AlGa5NP5 (space group #6) was studied in DD-r2SCANH, where its theoretical widest gap near the Fermi level equals 1.156 eV and its theoretical gap between filled and empty levels equals 1.156 eV.
Within HISS, In4Ag (space group #87) is found to have a density of states within about 0.2 eV of the Fermi level of 0.388 states/eV per atom.
Within PBEsol, a neutral Mg-on-Cu antisite (site 3 of 3) in Mg4IrCu3 (space group P4/mmm) (32-atom cell, from the pure elements) is found to have a defect formation energy of 0.66 eV.
Within HSE06, neutral V_Li in layered MoLiO2 (space group #166) (28-atom cell) (remark: doubtful: a reported test of magnetic order or of stability may not show what is said of it) is found to have a density of states within about 0.4 eV of the Fermi level of 0.290 states/eV per atom.
As measured, Ga2SeTe2 (defect zincblende, vacancies without long-range order, F-43m) has a band gap of 1.27 eV (optical transmission and reflectance). Within PBEsol, Ga2SeTe2 (space group Cc) is found to have a theoretical smallest direct gap of 0.972 eV.
IrRh3 (space group Pmmm) was studied in r2SCAN+SOC, where its density of states within about 0.2 eV of the Fermi level equals 1.179 states/eV per atom and its mean Fermi velocity equals 4.304 10⁵ m/s.
Neutral Mn_Rh in Al2Co2RhIrMn2 (space group #115) (32-atom cell, from the pure elements) was studied in PET-OMat-S (machine-learned potential), where its defect formation energy equals 1.02 eV.
A (100) slab of Co3FeSc4 (about 9 Å thick ({110} on the underlying cubic axes), with Ru for the outermost Co) was studied in r2SCAN (remark: doubtful), where its work function equals 4.13 eV.